tetragonal BST50 (BaSrTi₂O₆) [P4/mmm], +1% uniaxial strain along [001], other dimensions held
functional: DFT (PBEsol)
remark: doubtful
directionally averaged hole effective mass (harmonic mean): 1.163 m_0

ZrPtS₄, free-standing 2D crystal
functional: HSE06@PBE
electron affinity: 4.58 eV

hexagonal nickel (Ni) [P6/mmm]
functional: MACE-MPA-0 (machine-learned potential)
volume per atom: 11.0 Å3/atom
expt.: Ni (Fm-3m): volume = 10.94 Å³/atom (diffraction)

monoclinic Ge₂NPO [Cc], +3.6% biaxial strain in the (001) plane, other dimensions held
functional: DFT (PBEsol)
calculated VBM–CBM gap: 1.95 eV